Computed values

At the PBE level, hcp Ti (+1% uniaxial strain along [1-100]) (remark: doubtful) shows a ⟨v$_{F}$⟩ of 2.526 10⁵ m/s.
At the LDA level, tetragonal ordered Mo$_{0.5}$W$_{0.5}$O$_{3}$ in P4/mmm shows an E$_{form}$ of -2.4 eV per atom.
According to PET-MAD-S 1.6 (machine-learned potential), monoclinic GeSiN$_{2}$O in Cm (-2.25% biaxial strain in the (100) plane) has an E$_{strained}$ − E$_{unstrained}$ of 12.75 meV/atom and a mean in-plane stress (negative in compression) of -7.195 GPa.
According to PET-OMAD-S (machine-learned potential), rhombohedral Ti$_{3}$V$_{2}$N$_{5}$ in R-3m has an atomic volume of 9 Å³ per atom.
At the PBE+U level, tetragonal RbYCrO$_{4}$ in P4/nmm shows an atomic volume of 14 Å³ per atom.
According to HSE06@PBE, trigonal ordered Mg$_{0.5}$Zn$_{0.5}$O in P3m1 (+1.6% uniaxial strain along [0001]) has a theoretical smallest direct gap of 3.417 eV. In the lab, Mg0.5Zn0.5O (alloy, P63mc) shows a band gap of 4.5 eV (film).
At the revPBE+D3(BJ) level, a sheet of Bi$_{3}$SbTe$_{6}$ (-1.2% uniaxial strain along a shortest lattice vector) shows a valence band maximum below the vacuum level of 5.0 eV.
At the LDA level, GaAlSb2 in P-4m2 (+3% uniaxial strain along [110], other dimensions held) shows a lowest zone-centre optic mode frequency (negative when imaginary) of 60.28 1/cm.
According to GFN1-xTB (tight binding), InGaPAs in P-4m2 (remark: without LO-TO splitting) has a maximum zone-center phonon frequency (no LO-TO splitting) of 348 1/cm.
According to r2SCAN, tetragonal Mg$_{7}$La in P4/mmm has an E$_{form}$ of 0.0 eV per atom.
At the SevenNet-0 (machine-learned potential) level, hexagonal HfNbN$_{2}$ in P-6m2 (+1% uniaxial strain along [11-20]) shows a lowest zone-centre optic mode frequency (negative when imaginary) of 111.9 1/cm.
At the PET-OMAD-S (machine-learned potential) level, monoclinic HfZr$_{2}$WC$_{4}$ in Cm shows a lowest zone-centre optic mode frequency (negative when imaginary) of 107.1 1/cm.
At the PET-OMAD-S+D3(BJ) (machine-learned potential) level, orthorhombic ordered Hf$_{0.5}$Zr$_{0.5}$O$_{2}$ in Pmmn (+2% biaxial strain in the (001) plane, other dimensions held) shows an E$_{strained}$ − E$_{unstrained}$ of 15.45 meV/atom and a mean in-plane stress (negative in compression) of 11.10 GPa.
At the HSE06@PBE level, monoclinic ordered SnS$_{0.75}$Se$_{1.25}$ in Cm (-4.5% biaxial strain in the (010) plane, other dimensions held) shows a theoretical bandgap of 0.8 eV.
At the PBEsol level, rhombohedral Sc$_{3}$BiO$_{6}$ in R3 (+0.5% uniaxial strain along [0001]) shows a unit cell dimension a of 5.492 Å, a c-axis length of 14.43 Å, a mass density of 5.815 g/cm^3, an average distance from each atom to its closest neighbor of 2.092 Å, a minimum first-shell distance around Sc of 2.038 Å and a longest center-to-vertex distance in the Sc coordination polyhedron of 2.201 Å.
According to PET-OMat-S (machine-learned potential), AgNi3Al4 in P4/mmm has a Voigt–Reuss–Hill shear modulus of 55.77 GPa, a VRH Young's modulus of 147.2 GPa, a single-crystal elastic constant C11 of 186.8 GPa, a single-crystal elastic constant C12 of 113.6 GPa, a single-crystal elastic constant C13 of 115.8 GPa and a single-crystal elastic constant C33 of 163.4 GPa.
At the PBEsol level, rhombohedral Co$_{3}$NiSi$_{4}$ in R3 (remark: doubtful: it includes the strain energy of another functional's geometry) shows an E$_{form}$ of -0.7 eV per atom.
At the MACE-MPA-0 (machine-learned potential) level, ScAlO3 in R3c (+3% biaxial strain in the (0001) plane) shows an atomic volume of 10 Å³ per atom. Measurements on unstrained ScAlO3 (Pnma) find a volume of 9.30 Å³/atom (293 K, diffraction).
According to PBE, orthorhombic HfZrN in Cmmm (-1.6% biaxial strain in the (100) plane) has a Fermi-level density of states of 0.459 states/eV per atom and a mean in-plane stress (negative in compression) of -6.898 GPa.
At the PBE level, VSbS3 in P3m1 (remark: doubtful: it includes the strain energy of another functional's geometry) shows an E$_{form}$ of -0.4 eV per atom.
According to PBE, a sheet of Sc2SeTe2 (+2.4% uniaxial strain in its plane, at right angles to a shortest lattice vector) has a valence band maximum below the vacuum level of 5.4 eV.
According to HSEsol, Pb4SnSe5 in I4/mmm (+0.8% biaxial strain in the (001) plane) has a theoretical smallest direct gap of 0.322 eV.
At the r2SCAN level, orthorhombic NbRuCo$_{2}$ in Pmm2 (+1% uniaxial strain along [100]) shows a D(E) averaged from about 0.4 eV below to about 0.4 eV above E$_{F}$ of 0.928 states/eV per atom.
At the r2SCAN level, tetragonal ordered Mg$_{0.25}$Hg$_{0.25}$Zn$_{0.5}$Te in P-4m2 shows a m$_{e}$* of 0.11 m₀.